Calculated properties

alpha-GeSe, two-dimensional crystal, thickness of 3 layers | HSE06@PBE | theoretical band gap 1.39 eV; vs lab value: GeSe (Pnma): band gap = 1.26 eV (nanostructure, 4 layers, diffuse reflectance)
Zr2CS MAX phase (P63/mmc), neutral C-on-S antisite, 32-atom cell, from the pure elements | DFT-PBEsol | energy of formation 3.89 eV
Ta4ZrC5 (C2/m, #12), neutral vacant tantalum site (site 2 of 2), cell size N_atoms = 30 | DFT (LDA) | electronic DOS in a window of about ±0.4 eV centered on the Fermi energy 0.288 states/eV per atom
akimotoite (MgSiO3), (0001)-oriented surface, 9.2 Å thin film | DFT-PBE | theoretical direct band gap 4.097 eV; vs lab value: bulk MgSiO3 (enstatite, Pbca): band gap = 8.8 eV (300 K, normal-incidence specular reflectance)
Sn4Si3Ge5 (Cm, #8) | DFT-PBEsol | electronic DOS in a window of about ±0.4 eV centered on the Fermi energy 0.079 states/eV per atom | ΔH_mix relative to SnSi2 (Cm) and SnGe2 (Cm) 7.588 meV atom⁻¹
LiNa3S4(11-20) (P-6m2, #187), 6.5 Å thin film | PET-OMAD-S (machine-learned potential) | surface energy 0.39 J m-2
Pt3SeS5 (R3, #146), two-dimensional crystal, 1L | DFT (LDA) (remark: doubtful) | E_vac − E_CBM 4.89 eV
BiSbTe3 (P21/m, #11), two-dimensional crystal, 1L | PET-OMAD-S+D3(BJ) (machine-learned potential) | formation energy from the elements -0.03 eV/atom
ZnMgSiO4 (I212121, #24) | PBE0@PBE | theoretical largest spacing between adjacent energy levels near the Fermi level 6.110 eV | theoretical energy gap between occupied and unoccupied states 6.110 eV
CuAl2 (P-3m1), Ag substituting for Cu, 1 in 9 | PW91 (remark: doubtful) | electronic DOS in a window of about ±0.4 eV centered on the Fermi energy 0.251 states/eV per atom
Al12AgCuAu2La4 (I4mm, #107) | PET-OMat-S (machine-learned potential) | formation energy from the elements -0.57 eV/atom
Ni3CoSi8 (Cmmm, #65), neutral vacant silicon site (next to 4 Ni), 24-atom cell, μi = μi(pure element) | DFT-r2SCAN (remark: doubtful: it includes the strain energy of another functional's geometry) | energy of formation 1.41 eV
hcp Hf, neutral interstitial hydrogen atom, 36-atom cell, μi = μi(pure element) | PET-OMat-S (machine-learned potential) | energy of formation -0.52 eV
MoNbN2 (Pmm2, #25) | PW91 | electronic DOS in a window of about ±0.4 eV centered on the Fermi energy 0.398 states/eV per atom
AlGaAsSb(11-20) (R3m, #160), 10.6 Å thin film | DFT-r2SCAN | E_vac − E_CBM 4.28 eV
RhLi4H4 (I4/m, #87) | DFT-PBEsol (remark: doubtful) | c-axis length 4.034 Å; vs lab value: c = 4.09 Å (single crystal, single-crystal X-ray precession photographs)
AlSc5N6(10-10) (P31m, #157), 5.4 Å thin film | DFT-r2SCAN | E_vac − E_VBM 3.13 eV
oP10-CrB4 | DFT-PBEsol | atomic volume 7.2 Å³ per atom; vs lab value: CrB4 (Immm): volume = 7.45 Å³/atom (diffraction)
Sr2CuO3 (Immm), (010) surface, 5.9 Å film | DFT-PBEsol | surface energy 1.16 J m-2
fcc La (Fm-3m), (001) surface, 15.4 Å film | DFT (LDA) | WF 2.97 eV; vs lab value: La (α, hexagonal, P63/mmc): work function = 3.5 eV
CaInAl2As (P3m1), Pb substituting for Al (4-fold site), 1 in 12 | DFT-PBE | a-axis lattice constant 4.435 Å | c-axis length 7.400 Å | average nearest-neighbor distance at the 4-coordinate dopant site 2.934 Å | lattice volume change on a per-atom basis 2.587 %
Cs2S3 (Cmc21, #36) | TASK | theoretical largest spacing between adjacent energy levels near the Fermi level 2.274 eV | theoretical energy gap between occupied and unoccupied states 2.274 eV
AlGa3P4 (R3m, #160), silicon incorporated on the aluminum sublattice, 1 of 4 replaced | DFT-PBEsol | a-axis lattice constant 3.847 Å | c-axis length 37.44 Å | average nearest-neighbor distance at the 4-coordinate dopant site 2.296 Å | lattice volume change on a per-atom basis -0.945 %
AgAsS2 (R-3, #148), neutral interstitial silver, 24-atom cell, μi = μi(pure element) | PET-MAD-S 1.6+D3(BJ) (machine-learned potential) | energy of formation 1.16 eV